Lu2Bi2AsCl (space group P3m1) by r2SCAN+D3(BJ) → lattice constant a 3.858 Å, lattice constant c 26.19 Å, density 8.639 g/cm³, mean distance to the nearest neighbour 2.929 Å, shortest distance from Bi to its first shell of neighbours 2.824 Å, longest distance from Bi to its first shell of neighbours 3.858 Å
wurtzite AlN (space group P63mc), at 9 GPa by DFT (PBE) → lattice constant a 3.090 Å, lattice constant c 4.944 Å, density 3.329 g/cm³, mean distance to the nearest neighbour 1.877 Å, shortest distance from Al to its first shell of neighbours 1.877 Å, longest distance from Al to its first shell of neighbours 1.889 Å [measured: AlN (P63mc) at ambient pressure: a = 3.111, c = 4.978 Å, density = 3.3 g/cm³ (ceramic, AlN > 97%)]
Cd3Hg2Zn2Te7 (space group R3m), (0001) biaxial strain, ε = +0.75% by DFT (PBE) → lattice constant a 4.635 Å, lattice constant c 78.62 Å, density 6.003 g/cm³, mean distance to the nearest neighbour 2.800 Å, shortest distance from Zn to its first shell of neighbours 2.676 Å, longest distance from Zn to its first shell of neighbours 2.785 Å
Nb3Mn2CoB (space group Fd-3m) by DFT (PBE) → lattice constant a 11.61 Å
CuAlSn2O6 (space group R3) by DFT (PBE) → lattice constant a 5.329 Å, lattice constant c 13.84 Å, density 6.207 g/cm³, mean distance to the nearest neighbour 1.998 Å
LuSc3Ga2Al2O12 (space group R3), +1.2% axial strain in the [0001] direction by DFT (PBE) → lattice constant a 5.190 Å, lattice constant c 27.68 Å, density 5.364 g/cm³, mean distance to the nearest neighbour 1.961 Å, shortest distance from Al to its first shell of neighbours 1.876 Å, longest distance from Al to its first shell of neighbours 2.024 Å
ordered Ge0.5Si2.5N4 (space group Pm), (001) biaxial strain, ε = -3% by DFT (PBEsol) → lattice constant a 7.448 Å, lattice constant b 2.851 Å, lattice constant c 7.780 Å, density 3.722 g/cm³, mean distance to the nearest neighbour 1.722 Å, shortest distance from Si to its first shell of neighbours 1.705 Å
NiCu7 (space group C2/m) by DFT (PBEsol) → lattice constant a 8.712 Å, lattice constant b 5.043 Å, lattice constant c 4.349 Å, density 9.271 g/cm³, mean distance to the nearest neighbour 2.506 Å, β of the conventional cell 109.3 °
ZrSnS4 (space group P2/m) by PBE+D3(BJ) → lattice constant a 5.714 Å, lattice constant b 3.639 Å, lattice constant c 6.400 Å, density 4.223 g/cm³, mean distance to the nearest neighbour 2.555 Å, β of the conventional cell 91.98 °
CdHg2Te3 (space group Imm2), (001) biaxial strain, ε = +1.2% by DFT (PBEsol) → lattice constant a 4.666 Å, lattice constant b 13.97 Å, lattice constant c 6.388 Å, density 7.146 g/cm³, mean distance to the nearest neighbour 2.823 Å, shortest distance from Cd to its first shell of neighbours 2.821 Å
Ga2AlP3 (space group P3m1), +1% axial strain in the [0001] direction by DFT (PBEsol) → lattice constant a 3.845 Å, lattice constant c 9.530 Å, density 3.529 g/cm³, mean distance to the nearest neighbour 2.361 Å, shortest distance from Al to its first shell of neighbours 2.363 Å, longest distance from Al to its first shell of neighbours 2.380 Å
Hf2Ti2CN3 (space group Cm), (001) biaxial strain, ε = -0.8% by DFT (r2SCAN) → lattice constant a 10.23 Å, lattice constant b 3.104 Å, lattice constant c 5.450 Å, density 9.876 g/cm³, mean distance to the nearest neighbour 2.175 Å, shortest distance from N to its first shell of neighbours 2.159 Å
GaAlAsSb (space group Pmm2), -2% axial strain in the [100] direction by DFT (PBE) → lattice constant a 4.147 Å, lattice constant b 4.244 Å, lattice constant c 6.024 Å, density 4.595 g/cm³, mean distance to the nearest neighbour 2.546 Å, shortest distance from Al to its first shell of neighbours 2.503 Å
FeWN2 (space group P-6m2) by DFT (PBEsol) → lattice constant a 2.841 Å, lattice constant c 10.64 Å, density 11.95 g/cm³, mean distance to the nearest neighbour 2.110 Å, shortest distance from N to its first shell of neighbours 2.108 Å, longest distance from N to its first shell of neighbours 2.117 Å
InAuO (space group P-42m) by DFT (PBEsol) (remark: doubtful) → lattice constant a 5.008 Å, lattice constant c 9.402 Å, mean distance to the nearest neighbour 2.089 Å, shortest distance from O to its first shell of neighbours 2.010 Å
PtPd2NiSi4 (space group Pm), pressurized to 1.5 GPa by DFT (PBEsol) → lattice constant a 5.441 Å, lattice constant b 3.462 Å, lattice constant c 5.890 Å, density 8.666 g/cm³, mean distance to the nearest neighbour 2.368 Å, shortest distance from Pd to its first shell of neighbours 2.399 Å
InPb (space group R-3m) by DFT (PBE) → lattice constant a 3.502 Å, lattice constant c 16.94 Å, density 8.918 g/cm³, mean distance to the nearest neighbour 3.473 Å
CoPtCu (space group P3m1) by DFT (PBEsol) → lattice constant a 2.639 Å, lattice constant c 6.292 Å, density 13.90 g/cm³, mean distance to the nearest neighbour 2.531 Å, shortest distance from Pt to its first shell of neighbours 2.609 Å, longest distance from Pt to its first shell of neighbours 2.677 Å
CuAlCr4S8 (space group F-43m) by DFT (PBE) → lattice constant a 9.962 Å, density 3.729 g/cm³, mean distance to the nearest neighbour 2.320 Å, shortest distance from S to its first shell of neighbours 2.294 Å, longest distance from S to its first shell of neighbours 2.453 Å [measured: a = 9.903 Å (cubic breathing pyrochlore (A-site ordered spinel), 25 K, powder XRD)]
Ta2O5 (space group I4/mmm) by DFT (PBE) → lattice constant a 5.295 Å, lattice constant c 9.631 Å, density 5.436 g/cm³, mean distance to the nearest neighbour 1.923 Å [measured: Ta2O5 (phase not stated): density = 8.02 g/cm³]
brookite TiO2, -1% axial strain in the [010] direction by DFT (PBE) → lattice constant a 5.198 Å, lattice constant b 9.171 Å, lattice constant c 5.523 Å, density 4.029 g/cm³, mean distance to the nearest neighbour 1.886 Å, shortest distance from Ti to its first shell of neighbours 1.865 Å [measured: TiO2 (Pbca): a = 5.138 Å (single crystal, 298 K, single-crystal X-ray diffraction, on the paper's own axes); unstrained TiO2 (brookite, Pbca): density = 4.17 g/cm³ (given as relative density)]
hexagonal Na3Sb (space group P63/mmc), +1.2% biaxial strain in the (11-20) plane by DFT (PBEsol) → lattice constant a 5.345 Å, lattice constant c 9.543 Å, density 2.707 g/cm³, mean distance to the nearest neighbour 3.120 Å, shortest distance from Na to its first shell of neighbours 3.066 Å, longest distance from Na to its first shell of neighbours 3.508 Å [measured: unstrained Na3Sb (Na3As type, P63/mmc): density = 2.67 g/cm³; unstrained Na3Sb (hexagonal, P63/mmc): a = 5.366, c = 9.515 Å]
La5Pb3 (space group P63/mcm) by DFT (r2SCAN) → lattice constant a 9.585 Å, lattice constant c 7.134 Å, density 7.699 g/cm³, mean distance to the nearest neighbour 3.329 Å
CrTaS4 (space group P-6m2) by rev-vdW-DF2 → lattice constant a 3.192 Å, lattice constant c 12.04 Å, density 5.646 g/cm³, mean distance to the nearest neighbour 2.390 Å, shortest distance from Cr to its first shell of neighbours 2.331 Å, longest distance from Cr to its first shell of neighbours 2.331 Å
MnSn3Te4 (space group Pm-3m) by DFT (PBE) → lattice constant a 6.273 Å, density 6.199 g/cm³, mean distance to the nearest neighbour 3.137 Å
CdInAlO4 (space group R3m), -1% axial strain in the [0001] direction by DFT (PBE) → lattice constant a 3.375 Å, lattice constant c 27.00 Å, density 5.954 g/cm³, mean distance to the nearest neighbour 2.012 Å, shortest distance from Al to its first shell of neighbours 1.847 Å, longest distance from Al to its first shell of neighbours 1.949 Å
Y4Co4CuP8 (space group Amm2) by DFT (PBE) → lattice constant a 5.370 Å, lattice constant b 5.368 Å, lattice constant c 18.73 Å
InGaNSb (space group P3m1) by DFT (PBEsol) → lattice constant a 3.870 Å, lattice constant c 6.604 Å, density 6.208 g/cm³, mean distance to the nearest neighbour 2.183 Å, shortest distance from Sb to its first shell of neighbours 2.573 Å, longest distance from Sb to its first shell of neighbours 2.875 Å
TiSiC2 (space group R3m) by DFT (PBEsol) → lattice constant a 3.169 Å, lattice constant c 15.99 Å, density 3.583 g/cm³, mean distance to the nearest neighbour 1.927 Å
Zn2PI (space group P3m1) by DFT (PBEsol) → lattice constant a 4.028 Å, lattice constant c 7.152 Å, density 4.769 g/cm³, mean distance to the nearest neighbour 2.397 Å
LiFeN (space group P63mc) by DFT (PBEsol) → lattice constant a 2.934 Å, lattice constant c 8.417 Å, density 4.064 g/cm³, mean distance to the nearest neighbour 1.916 Å, shortest distance from Fe to its first shell of neighbours 1.759 Å, longest distance from Fe to its first shell of neighbours 1.759 Å
TaSiC2 (space group P3m1) by DFT (PBE) → lattice constant a 3.226 Å, lattice constant c 16.48 Å, density 7.814 g/cm³, mean distance to the nearest neighbour 1.976 Å, shortest distance from Ta to its first shell of neighbours 2.027 Å, longest distance from Ta to its first shell of neighbours 2.170 Å